## Mn3Ta2Hf in I4/mmm, ordered I4/mmm structure with 67% unlike-atom pairs
MACE-MPA-0 (machine-learned potential) results
E_form: -0.3 eV/atom

## NiCaF6 in R-3, biaxial ε∥ = +2.4%, (11-20) plane
MACE-MPA-0 (machine-learned potential) results
strain energy: 2.211 meV atom⁻¹
average in-plane stress (tensile positive): 1.032 GPa

## AgIn2Sb in P4/mmm
DFT (LDA) results
volume per atom: 23 Å³ per atom

## ZnMg5Se3Te3 in P3m1, biaxial ε∥ = +0.75%, (11-20) plane
BLYP results
orientationally averaged effective hole mass (harmonic average): 0.375 m0
strain energy: 0.767 meV atom⁻¹
average in-plane stress (tensile positive): 0.514 GPa

## GaHf4S8 in F-43m
DFT-HSE06 results
volume per atom: 22 Å³ per atom

## Al3Cr4Nb in P4/mmm
DFT-HSE06 results
magnetic moment: 1.3 Bohr magnetons per atom

## Ga2CdAu2La in P-3m1
DFT-PBEsol results
volume per atom: 21 Å³ per atom

## Sr2MoO5 in I4mm
DFT-HSE06 results
volume per atom: 17 Å³ per atom

## MnSn2 in I4/mcm
DFT-r2SCAN results
lattice parameter a: 6.751 Å
c-axis length: 5.655 Å
calculated density: 7.534 g cm⁻³
⟨dNN⟩: 2.871 Å
minimum first-shell distance around Sn: 2.892 Å
maximum first-shell Sn–neighbour separation r_max: 3.594 Å
lab value: a = 6.659, c = 5.447 Å (C16)

## BiScS3 in R3c, +2% biaxial strain parallel to (0001), zero out-of-plane strain
DFT-HSE06 results
remark: doubtful: two programs disagree under PBEsol
orientationally averaged effective hole mass (harmonic average): 0.980 m0

## Bi3Zn2Mg2K in R-3m
DFT-r2SCAN results
volume per atom: 30 Å³ per atom

## Ga2TeSe in Ima2, biaxial ε∥ = +1.5%, (001) plane
DFT-HSE06 results
calculated minimum direct band gap: 0.568 eV
strain energy: 2.088 meV atom⁻¹
average in-plane stress (tensile positive): 0.710 GPa
lab value: GaTe0.5Se0.5 (alloy, monoclinic, C2/m): band gap 1.8 eV (nanostructure, photoluminescence)

## Sn2Re2STe7 in P3m1
r2SCAN+rVV10 results
density of states N(E) averaged over approximately EF ± 0.4 eV: 0.562 states/eV per atom

## FeZr4N2 in Cmcm, ferromagnetic order
DFT-r2SCAN results
density of states N(E) averaged over approximately EF ± 0.4 eV: 0.475 states/eV per atom
spin polarization near the Fermi level: 6.55 %

## C22Br14 in C2/m
r2SCAN+D3(BJ) results
volume per atom: 20 Å³ per atom

## double perovskite strontium iron molybdate in I4/m
DFT-PBEsol results
volume per atom: 12 Å³ per atom
lab value: Sr2FeMoO6 (I4/mmm): volume 12.28 Å³/atom (diffraction)

## AlPdZrLi in P42/mmc
rMS-RPBEl results
volume per atom: 16 Å³ per atom

## Mn2UGe2 in I4/mmm, biaxial ε∥ = +3.6%, (001) plane
DFT-r2SCAN results
magnetic moment: 2.1 Bohr magnetons per atom
lab value: unstrained Mn2UGe2 (I4/mmm): saturation moment per atom 1.23 μB (single crystal, pulsed-field magnetisation along the easy c axis)

## Cd4La4SiGe3 in C2
PET-MAD-S 1.6 (machine-learned potential) results
K0: 65 GPa

## PdPtCo2 in P4/mmm, ↑↓↑↓ spin stacking of (100) planes
DFT-PBEsol results
magnetic moment: 0.0 Bohr magnetons per atom

## Pb5BeS3Se3 in P3m1
DFT-PBEsol results
electron band mass: 0.46 m0

## IrNbSi in F-43m
WC results
remark: doubtful
orientationally averaged effective hole mass (harmonic average): 0.379 m0

## PtCoIrTi in F-43m
DFT-HSE06 results
remark: doubtful
magnetic moment: 0.4 Bohr magnetons per atom

## Li4K2SbAs in Pmm2, biaxial ε∥ = +2.25%, (001) plane
PBEsol+D3(BJ) results
strain energy: 3.966 meV atom⁻¹
average in-plane stress (tensile positive): 1.267 GPa

## In5NiY3 in P-62m
MACE-MPA-0 (machine-learned potential) results
remark: without LO-TO splitting
highest Γ-point phonon frequency: 163 cm⁻¹

## cobalt monosulfide (CoS) in I4/m
DFT-HSE06 results
calculated VBM–CBM gap: 0.0 eV

## Ge2SeTe in Pmn21
DFT-HSE06 results
remark: doubtful: it includes the strain energy of another functional's geometry
E_form: -0.1 eV/atom

## manganese(II) hexafluorotitanate (MnTiF6) in R-3
DFT-PBEsol results
E_form: -3.0 eV/atom

## In3Se4 in R-3m
rVV10 results
remark: without LO-TO splitting
highest Γ-point phonon frequency: 181 cm⁻¹

## PbSnAg2Te4 in Fmm2
DFT-PBEsol results
remark: without LO-TO splitting
highest Γ-point phonon frequency: 171 cm⁻¹

## Al4Ga3InAs8 in C2, 4.5 GPa
PET-MAD-S 1.6 (machine-learned potential) results
volume per atom: 22 Å³ per atom

## Al2InMn in I4/mmm
DFT-HSE06 results
density of states N(E) averaged over approximately EF ± 0.2 eV: 0.398 states/eV per atom
spin polarization near the Fermi level: -22.72 %
largest single-site spin moment (m_max): 4.273 Bohr magnetons